Calculated properties

At the PBE+D3(BJ) level, MoReS4 [P-6m2] shows a lattice parameter a of 3.144 Å, a lattice constant c of 11.94 Å, a volumetric mass density of 6.671 g/cm³ and a nearest-neighbor distance averaged over all atoms of 2.398 Å.

When Zr3Ga2 (P4/mbm) is measured, a = 7.349, c = 3.692 Å (U3Si2 type). According to DFT-PBEsol, Zr3Ga2 [P4/mbm] has a lattice parameter a of 7.266 Å, a lattice constant c of 3.667 Å, a volumetric mass density of 7.087 g/cm³, a nearest-neighbor distance averaged over all atoms of 2.689 Å, a smallest first-neighbour distance of zirconium of 2.757 Å and a largest Zr–ligand distance in the first coordination shell of 3.245 Å.

Experimentally, ZrB2 (P6/mmm) has a = 3.171, c = 3.527 Å (C32, 65.3 at% B) and a density of 6.08 g/cm³. According to DFT-PBE, AlB2-type zirconium diboride has a lattice parameter a of 3.171 Å, a lattice constant c of 3.545 Å, a volumetric mass density of 6.070 g/cm³, a nearest-neighbor distance averaged over all atoms of 2.070 Å, a smallest first-neighbour distance of zirconium of 2.548 Å and a largest Zr–ligand distance in the first coordination shell of 2.548 Å.

According to DFT-PBE, a free-standing 2D crystal of SnSb2Te4 has a lattice parameter a of 4.374 Å, a nearest-neighbor distance averaged over all atoms of 3.087 Å and a height difference Δz between the highest and lowest atoms of 11.14 Å.

Experimentally, PtGe (Pnma) has a = 5.719, b = 3.697, c = 6.084 Å (diffraction, on the paper's own axes). According to DFT-PBEsol, MnP-type platinum monogermanide has a lattice parameter a of 5.739 Å, a length of lattice vector b of 3.715 Å, a lattice constant c of 6.066 Å, a volumetric mass density of 13.75 g/cm³ and a nearest-neighbor distance averaged over all atoms of 2.486 Å.

At the DFT-PBEsol level, CdSnSb2 [R3m] shows a lattice parameter a of 4.622 Å, a lattice constant c of 22.27 Å, a volumetric mass density of 5.739 g/cm³, a nearest-neighbor distance averaged over all atoms of 2.782 Å, a smallest first-neighbour distance of antimony of 2.731 Å and a largest Sb–ligand distance in the first coordination shell of 2.917 Å.

As measured, unstrained GaN (P63mc) has a density of 6.1 g/cm³ (298 K). As measured, unstrained GaN (wurtzite, P63mc) has a = 3.189, c = 5.186 Å (quoted experimental value). At the DFT-PBEsol level, wurtzite gallium nitride (+3% (0001) biaxial strain) shows a lattice parameter a of 3.277 Å, a lattice constant c of 5.110 Å, a volumetric mass density of 5.851 g/cm³, a nearest-neighbor distance averaged over all atoms of 1.960 Å, a smallest first-neighbour distance of gallium of 1.960 Å and a largest Ga–ligand distance in the first coordination shell of 1.983 Å.

According to DFT-PBEsol, zinc metastannate [R32] has a lattice parameter a of 5.278 Å, a lattice constant c of 14.22 Å, a volumetric mass density of 6.740 g/cm³, a nearest-neighbor distance averaged over all atoms of 2.033 Å, a smallest first-neighbour distance of oxygen of 2.024 Å and a largest O–ligand distance in the first coordination shell of 2.272 Å.